Calculated properties

Calculations on the (11-20) surface of CsRbClI [R3m] (10.2 Å film) with HSE06 yield a computed energy band gap of 4.46 eV.
Calculations on the point defect Li(i)^× in ordered Hf0.5Zr0.5SeTe [P3m1, no. 156] (24-atom cell, from the pure elements) with PET-OMat-S (machine-learned potential) (remark: doubtful: it includes the strain energy of another functional's geometry) yield a formation energy E_f of -1.37 eV.
With PBE, we obtain for GeMg6SiSn [Imm2, no. 44] a crystal density of 2.906 g/cm³, an average nearest-neighbor distance of 2.787 Å, an a of 4.624 Å, a cell length b of 6.535 Å, a c-axis length of 13.82 Å and an average distance between Ge and its 8 nearest neighbours of 2.802 Å.
With HSE06@PBE, we obtain for the (010) surface plane of AlAs2Ga4InP4 [Cm, no. 8] (5.9 Å film) an ionisation energy of 5.60 eV.
With PBEsol, we obtain for Ta2NbP3 [P-62m] (remark: without LO-TO splitting) a highest-frequency Γ mode without LO–TO splitting of 384 1/cm.
With PBEsol, we obtain for ordered Ge0.25Si0.75 [R3m, no. 160] an a of 3.879 Å and a c-axis length of 19.00 Å.
Calculations on the (110) surface of AgCuAl2 [P4mm] (4.0 Å film) with PBE (remark: doubtful: it includes the strain energy of another functional's geometry) yield a surface energy γ of 1.00 J m-2.
With rev-vdW-DF2, we obtain for the point defect V(S)^× in PdPtSSe3 [P21, no. 4] (24-atom cell) an average outward displacement of the defect's nearest neighbors of -0.030 Å and a largest displacement magnitude among host-lattice atoms of 0.420 Å.
With PBE, we obtain for the (10-10) surface plane of N3NbTa2 [P-62m, no. 189] (4.4 Å film) an average nearest-neighbor distance of 2.110 Å, a film thickness (nucleus to nucleus) of 2.786 Å and a minimum nearest-neighbour distance of 2.057 Å.
With MACE-MPA-0 (machine-learned potential), we obtain for the point defect V(Ta)^× in ordered LiTa0.5Nb0.5O3 [R3, no. 146] (40-atom cell, from the pure elements) a formation energy E_f of 17.29 eV.
With PBE, we obtain for ordered TiCoSb0.75As0.25 [P-43m, no. 215] an electron effective mass of 2.34 m0.
With PET-OMat-S+D3(BJ) (machine-learned potential), we obtain for Ge substituting for Al in Sc3AlN4 [R-3m] (1 in 4) an energy of substitution of 3.09 eV.
With vdW-DF, we obtain for Ag2F5LiNa2 [Imm2, no. 44] a mean atomic volume of 14.2 A^3/atom.
Experimentally, C (Fd-3m) has a volume of 5.67 Å³/atom (323 K, diffraction). With PET-OMAD-S (machine-learned potential), we obtain for C [Fd-3m] a mean atomic volume of 5.6 A^3/atom.
Calculations on the point defect Sb(Se) (next to 3 Cr) in CrPtSe4 [P-3m1, no. 164] (1 in 16) with rev-vdW-DF2 yield an energy of substitution of 0.87 eV.
Calculations on CGe2Si5 [P-42m, no. 111] with GFN1-xTB (tight binding) yield a computed energy band gap of 0.00 eV.
When In0.5Ga0.5N (alloy, wurtzite, P63mc) is measured, the band gap is 1.75 eV (film, 295 K, optical absorption). With PW91, we obtain for the (11-20) surface of InGaN2 [R3m] (6.8 Å film) a computed minimum direct band gap of 1.060 eV.
With PET-OMAD-S (machine-learned potential), we obtain for an ultrathin sheet of ordered InTe0.5Se0.25S0.25 a formation energy per atom of -0.37 eV per atom.
With PBE+D3(BJ), we obtain for ordered GeSe1.5S0.5 [Cm, no. 8] a formation energy per atom of -0.23 eV per atom.
With SevenNet-0 (machine-learned potential), we obtain for FeMnNi9Pt [Amm2, no. 38] a mean atomic volume of 11.4 A^3/atom.
Calculations on the (100) surface of WMoN2 [Imm2] (5.7 Å film) with optB88-vdW yield a vacuum work function of 4.78 eV.
With PBEsol, we obtain for the point defect As(S) (7-fold site) in K6S4Zn [P63mc, no. 186] (6.25% As) a total magnetization of the cell of 1 μB and a largest single-site spin moment (m_max) of 0.258 μB.
Calculations on the (100) surface plane of SSe2Zn3 [Cmc21, no. 36] (17.6 Å film) with HSE06@PBE yield an electron affinity of 3.50 eV.
With SevenNet-l3i5+D3(BJ) (machine-learned potential), we obtain for BiGaO3 [R3c, no. 161] a mean atomic volume of 12.2 A^3/atom.